Computed values

Compound & Symmetry & System & Functional & Result & lab value \\
\hline
Mn-Fe-Ni compound MnFeNi & P3m1, trigonal & - & RPBE & electronic density of states near the Fermi level (within about 0.2 eV) 1.227 states/eV per atom; ⟨v$_{F}$⟩ 2.886 10⁵ m/s & - \\
CsCl-type rubidium chloride & - & +1.2% strain applied along the [110] axis & SevenNet-l3i5 (machine-learned potential) & cell volume per atom 32.2 A^3/atom & unstrained RbCl (Fm-3m): volume = 35.60 Å³/atom (diffraction) \\